Computed values

| crystal | space group | system | functional | G0W0 quasiparticle band gap with an HSE06 starting point [eV] | minimum spin-conserving direct band gap (HSE06+G0W0) [eV] | exchange splitting of the conduction band minimum from G0W0 on top of HSE06 [eV] | valence band edge spin splitting (HSE06+G0W0) [eV] | observed |
|---|---|---|---|---|---|---|---|---|
| Ag2 Mn1 S4 Si1 | I-4, No. 82 | start: HSE06 | G0W0@HSE06 | 3.38 | 3.52 | 0.00 | 0.00 | - |
| Ba2 Mn1 O5 Ti1 | Ima2, No. 46 | start: HSE06 | G0W0@HSE06 | 2.79 | 3.17 | 0.00 | 0.00 | - |
| Co1 Ge1 Na2 O4 | Pmn2_1, No. 31 | start: HSE06 | G0W0@HSE06 | 4.13 | 4.13 | 0.00 | 0.00 | - |
| V3Si2O8 | Cmce | start: HSE06 | G0W0@HSE06 | 1.90 | 1.90 | 0.00 | 0.00 | - |
| Cd1 Ni2 O4 | I4_1/amd, No. 141 | start: HSE06 | G0W0@HSE06 | 1.86 | 2.28 | 0.51 | 0.82 | - |
| rock-salt MnO | Fm-3m | start: HSE06 | G0W0@HSE06 | 3.71 | 4.32 | 0.00 | 0.00 | band gap 3.6 eV |